First-principles data

With AM05, we obtain for VRh₂Ga (#123) a computed band gap E_g of 0.00 eV.
With HSE06+D3(BJ), we obtain for TaSn3Se8 (P2/m) a computed band gap E_g of 0.00 eV.
Calculations on Ti2CO (R3m) with OFR2 yield a computed band gap E_g of 0.00 eV.
Calculations on PbGeS2Se2 (C2/m) with HSE yield a computed band gap E_g of 0.00 eV.
Calculations on In4AlAs5 (R3m) with HISS yield a computed band gap E_g of 1.17 eV.
Calculations on LaNiSn (#129) with HSE yield a computed band gap E_g of 0.00 eV. Experiment gives LaNiSn (Pnma) a band gap of 0 eV (a metal, no gap).
Calculations on ZrTaRu₂ (#123) with HSE yield a computed band gap E_g of 0.00 eV.
With LDA, we obtain for N₂S₃O (#9) (at 4 GPa) a computed band gap E_g of 1.95 eV.
Calculations on Ti3C2Si (P63/mmc) with SCAN+rVV10 yield a computed band gap E_g of 0.00 eV. As measured, it has a band gap of 0 eV (a metal, no gap).
Calculations on Ge4SSeTe2 (R3m) (at 3 GPa) with WC yield a computed band gap E_g of 0.35 eV.
With HSE, we obtain for InAl3P2Sb2 (Cm) a computed band gap E_g of 1.33 eV.
Calculations on LiMgBO₃ (#2) with DD-r2SCANH yield a computed band gap E_g of 9.03 eV.